RuCoSi4 [R-3m], 2 GPa
functional: DFT-PBEsol
electronic DOS in a window of about ±0.2 eV centered on the Fermi energy: 0.354 states/eV per atom

Be4CuAl [F-43m], under biaxial strain of -3% in the (110) plane
functional: DFT-PBE
electronic DOS in a window of about ±0.2 eV centered on the Fermi energy: 0.141 states/eV per atom
average in-plane stress (tensile positive): -10.40 GPa

In4AuSb5 [R3m]
functional: DFT-r2SCAN
electronic DOS in a window of about ±0.2 eV centered on the Fermi energy: 0.408 states/eV per atom

LuNi2B2C (lutetium nickel borocarbide) [I4/mmm], +1.5% [110] uniaxial strain
functional: DFT-r2SCAN
electronic DOS in a window of about ±0.2 eV centered on the Fermi energy: 0.474 states/eV per atom

TaP [P-6m2], -2.25% biaxial strain in the (11-20) plane
functional: PW91
electronic DOS in a window of about ±0.2 eV centered on the Fermi energy: 0.161 states/eV per atom
average Fermi velocity: 4.103 10⁵ m/s
E_strain: 20.70 meV per atom
average in-plane stress (tensile positive): -8.800 GPa

MoVS2Se2 [P3m1]
functional: PBE+D3(BJ)
electronic DOS in a window of about ±0.2 eV centered on the Fermi energy: 0.277 states/eV per atom
DOS spin polarization near EF: -46.72 %
maximum local spin moment: 0.711 μ_B

B2 ScAl [Pm-3m], under biaxial strain of -1.2% in the (001) plane
functional: revPBE
electronic DOS in a window of about ±0.2 eV centered on the Fermi energy: 0.400 states/eV per atom
average Fermi velocity: 4.500 10⁵ m/s

Mo (molybdenum)
functional: DFT-PBEsol
electronic DOS in a window of about ±0.2 eV centered on the Fermi energy: 0.619 states/eV per atom
average Fermi velocity: 8.054 10⁵ m/s
Voigt–Reuss–Hill shear modulus: 128.6 GPa
aggregate Young's modulus Y (VRH): 334.4 GPa
c11: 496.8 GPa
c12: 170.4 GPa
experiment: shear modulus = 120 GPa (polycrystal, arc-cast), Young's modulus = 331 GPa (298 K), C11 = 465 GPa (body-centered cubic, quoted earlier experiment), C12 = 172 GPa (cubic, single crystal, 298 K, adiabatic)

TaTiSi2 [R-3m], cell parameters taken from WTiSi2
functional: DFT-PBEsol
electronic DOS in a window of about ±0.2 eV centered on the Fermi energy: 0.567 states/eV per atom
average Fermi velocity: 4.192 10⁵ m/s

Sr2AgTlO4 [P4/mmm]
functional: DFT-PBE
electronic DOS in a window of about ±0.2 eV centered on the Fermi energy: 0.043 states/eV per atom

W3Re [Immm], +1.5% [001] uniaxial strain
functional: DFT-r2SCAN
electronic DOS in a window of about ±0.2 eV centered on the Fermi energy: 0.586 states/eV per atom
average Fermi velocity: 6.451 10⁵ m/s
E_strain: 4.632 meV per atom
applied uniaxial stress (σ > 0 for tension): 6.439 GPa

rock-salt TiN [Fm-3m]
functional: DFT (LDA)
electronic DOS in a window of about ±0.2 eV centered on the Fermi energy: 0.407 states/eV per atom
average Fermi velocity: 7.245 10⁵ m/s

Fe3CoPd3 [Imm2], cell parameters taken from Fe3CoNi3
functional: DFT (LDA)
electronic DOS in a window of about ±0.2 eV centered on the Fermi energy: 1.470 states/eV per atom
DOS spin polarization near EF: 15.00 %
maximum local spin moment: 2.394 μ_B

W4VN5 [I4/m]
functional: DFT-PBEsol
electronic DOS in a window of about ±0.2 eV centered on the Fermi energy: 0.542 states/eV per atom
DOS spin polarization near EF: 55.05 %
maximum local spin moment: 1.744 μ_B

CuSe (cupric selenide) [P6_3mc]
functional: PBE+D3(BJ)
electronic DOS in a window of about ±0.2 eV centered on the Fermi energy: 0.725 states/eV per atom
average Fermi velocity: 4.874 10⁵ m/s
relative total energy (P63/mmc phase taken as zero): 19.49 meV per atom

Ni2PI [Cm]
functional: DFT-PBE
electronic DOS in a window of about ±0.2 eV centered on the Fermi energy: 0.666 states/eV per atom

HfZr4N5 [Immm]
functional: SCAN
electronic DOS in a window of about ±0.2 eV centered on the Fermi energy: 0.306 states/eV per atom

Ta2NbCrN4 [P3m1], under biaxial strain of +3.6% in the (0001) plane
functional: AM05
remark: doubtful
electronic DOS in a window of about ±0.2 eV centered on the Fermi energy: 0.471 states/eV per atom
E_strain: 27.68 meV per atom
average in-plane stress (tensile positive): 8.600 GPa

delta-zirconium(II) hydride [Fm-3m]
functional: rev-vdW-DF2
electronic DOS in a window of about ±0.2 eV centered on the Fermi energy: 0.462 states/eV per atom
average Fermi velocity: 2.595 10⁵ m/s

AuAg3In2 [P-6m2], +1.2% biaxial strain in the (0001) plane
functional: r2SCAN+D3(BJ)
electronic DOS in a window of about ±0.2 eV centered on the Fermi energy: 0.212 states/eV per atom

HfTi3Si3Ge [Pm], +2% [001] uniaxial strain
functional: DFT-r2SCAN
electronic DOS in a window of about ±0.2 eV centered on the Fermi energy: 0.293 states/eV per atom

Hf2P [P-62m]
functional: AM05
electronic DOS in a window of about ±0.2 eV centered on the Fermi energy: 0.649 states/eV per atom

VNb2GeSi5 [I4mm], at 9 GPa
functional: DFT-PBE
electronic DOS in a window of about ±0.2 eV centered on the Fermi energy: 0.334 states/eV per atom

LaNiSi [I4_1md], under biaxial strain of -1% in the (001) plane
functional: DFT-PBEsol
electronic DOS in a window of about ±0.2 eV centered on the Fermi energy: 0.729 states/eV per atom

InCo2Sb [P-6m2]
functional: vdW-DF-cx
electronic DOS in a window of about ±0.2 eV centered on the Fermi energy: 0.892 states/eV per atom
average Fermi velocity: 3.734 10⁵ m/s
DOS spin polarization near EF: -39.28 %
maximum local spin moment: 0.792 μ_B

Ni2CuSn [F-43m]
functional: DFT-r2SCAN
electronic DOS in a window of about ±0.2 eV centered on the Fermi energy: 0.532 states/eV per atom
average Fermi velocity: 6.447 10⁵ m/s

MoWO5 [Amm2]
functional: DFT-PBEsol
electronic DOS in a window of about ±0.2 eV centered on the Fermi energy: 0.324 states/eV per atom

Al2Cu [P-3m1]
functional: DFT-PBE
electronic DOS in a window of about ±0.2 eV centered on the Fermi energy: 0.233 states/eV per atom
average Fermi velocity: 10.54 10⁵ m/s

TaTiSi4 [F222]
functional: DFT-PBEsol
electronic DOS in a window of about ±0.2 eV centered on the Fermi energy: 0.256 states/eV per atom

MgCu2-type SrAl2 [Fd-3m]
functional: DFT-PBEsol
remark: doubtful
electronic DOS in a window of about ±0.2 eV centered on the Fermi energy: 0.526 states/eV per atom

BiTaSe4 [P-6m2], cell parameters taken from BiTaS4
functional: DFT (LDA)
electronic DOS in a window of about ±0.2 eV centered on the Fermi energy: 0.808 states/eV per atom

CuSbSe2 (copper antimony diselenide) [R3m]
functional: AM05
electronic DOS in a window of about ±0.2 eV centered on the Fermi energy: 0.482 states/eV per atom
average Fermi velocity: 4.108 10⁵ m/s